## NpAsS [P4/nmm], neutral As self-interstitial (As_i), supercell size: 24 atoms
PBEsol results
density of states within about 0.4 eV of the Fermi level: 1.698 states/eV per atom
spin polarisation near the Fermi level: 84.74 %
net spin moment of the cell: 27.74 μB
largest spin moment on one atom: 3.240 μB

## Fe2Co3Ni2, (100) thin film, roughly 8 angstroms thick, using the ordered phase's crystallographic axes
r2SCAN results
density of states within about 0.2 eV of the Fermi level: 0.714 states/eV per atom
spin polarisation near the Fermi level: -62.15 %
largest spin moment on one atom: 3.219 μB

## manganese(II) fluorosulfate (MnS2O6F2) [P-3], ultrathin sheet, 3-layer stack
r2SCAN+D3(BJ) results
remark: doubtful
mean electron effective mass: 7.88 electron masses

## CsRbZn2P2 [P-3m1], (11-20) surface, 10.2 Å film
HSE06 results
surface energy: 0.4 J/m²

## W2B3 [Imm2], (100) surface, 9.1 Å film
r2SCAN results
mean distance to the nearest neighbour: 1.931 Å
distance between the film's outermost nuclei: 7.672 Å
shortest distance between two atoms: 1.668 Å

## TaPd9Sb2 [P4/mmm]
HSE06 results
formation energy: -0.6 eV per atom

## HfPt9Zn2 [P4/mmm], Pd substituting for Pt (site 3 of 4), 1 in 18
PET-OMat-S (machine-learned potential) results
substitution energy: 0.0 eV

## Sn5S8Se2 [P-3m1]
HSE06+D3(BJ) results
theoretical widest gap near the Fermi level: 1.526 eV
theoretical gap between filled and empty levels: 1.526 eV
measured: SnS1.6Se0.4 (alloy, P-3m1): band gap 1.9 eV (300 K, piezoreflectance)

## silver aluminum sulfide (AgAlS2) [R-3m], substitutional Cu impurity at the Ag site (Cu_Ag), 14.3% Cu-doped
GW (G0W0 from r2SCAN) results
theoretical widest gap near the Fermi level: 2.681 eV
theoretical gap between filled and empty levels: 2.681 eV
measured: undoped AgAlS2 (chalcopyrite, I-42d): band gap 3.13 eV

## tungsten phosphide (WP) [P-6m2]
HSE06 results
theoretical band gap: 0.0 eV
measured: WP (Pnma): band gap 0 eV (a metal, no gap)

## InAlSe3 [R3m], sheet, 1 layer
LDA results
cleavage energy: 0.2 J/m²

## Au8In [C2/m], (100) face, d_slab = 17.2 Å
LDA results
density of states within about 0.2 eV of the Fermi level: 0.294 states/eV per atom

## RuPt4Pd [P4/mmm], (110) face, d_slab = 3.9 Å
r2SCAN results
work function: 5.6 eV

## Mn8N [Fm-3m], (111) face, d_slab = 4.1 Å
PET-OMat-S (machine-learned potential) results
surface energy: 2.5 J/m²

## PtSnS [Pca2_1], (100) face, d_slab = 6.1 Å
HSE12 results
theoretical band gap: 1.7 eV

## BaPdO3 [C2/m]
r2SCAN+rVV10 results
volume: 15 Å³ per atom

## K3AuSn4 [Pmmn], Sb substituting for Sn (site 2 of 2), 1 in 16
PBEsol results
substitution energy: 0.0 eV

## CdAl4As4Se [R3m], substitutional Te impurity at the As site (Te_As) (site 1 of 4), substituted fraction x = 1/16
PBEsol results
substitution energy: 0.8 eV

## RhTeCl, neutral Rh-site vacancy (V_Rh) in a sheet, supercell size: 36 atoms
HSE06 results
remark: doubtful
ionization potential: 6.0 eV

## BaRuP [P4/nmm]
LDA results
remark: doubtful: it includes the strain energy of another functional's geometry
formation energy: -0.9 eV per atom

## TiVS4 [I4_1md]
r2SCAN results
remark: doubtful: the cell and its end members may not have kept one structure
energy of mixing from TiS2 and VS2 in the P42/mnm structure: 20.12 meV/atom

## TiMnFeCo [F-43m], (110) face, d_slab = 4.0 Å
PBEsol+DMFT results
largest lasting moment of a d shell in the paramagnet: 3.578 μB
largest instantaneous moment of a d shell: 3.724 μB

## Pb5STe4 [R-3m], (11-20) surface, 9.0 Å film
PET-OMat-S (machine-learned potential) results
surface energy: 0.2 J/m²

## Ba2GaSe [Cmcm], (001) face, d_slab = 4.5 Å
PBEsol results
surface energy: 0.5 J/m²

## NbIr, (001) thin film, thickness ≈ 10 Å, V substituted for the outermost Nb
HSE06 results
theoretical band gap: 0.0 eV

## MgZn2NiO4 [Cmmm]
OFR2 results
net magnetic moment: 0.2 μB per atom

## Hf2TiSnS8 [C2/m], ultrathin sheet, 1 ML
r2SCAN+D3(BJ) results
mean electron effective mass: 0.43 electron masses

## alumina (Al2O3) [Pbcn], substitutional Au impurity at the Al site (Au_Al), substituted fraction x = 1/16
HSE06 results
substitution energy: 10.6 eV

## Y2AuZn [Fm-3m], (110) face, d_slab = 10.0 Å
HSE06 results
work function: 3.5 eV

## MnNi3Ga2 [P-3m1], (10-10) face, d_slab = 10.5 Å
vdW-DF2 results
work function: 5.0 eV

## Sn2Ge5Se2Te5 [Cm], neutral Sn on the Ge site (Sn_Ge) (site 4 of 5), 42-atom simulation cell, with respect to the elemental phases
r2SCAN results
formation energy: -0.4 eV

## MgZn4Se5 [I-4], neutral Se vacancy (next to 4 Zn), 30-atom cell, from the pure elements
LDA results
remark: doubtful: it includes the strain energy of another functional's geometry
formation energy: 4.0 eV